How well do first-principles methods describe C5H4BrNO3 (Pna21)?

Volume
- experiment: 12.06 Å³/atom (295 K, diffraction)
- calculated, r2SCAN+rVV10: 11.07 Å³/atom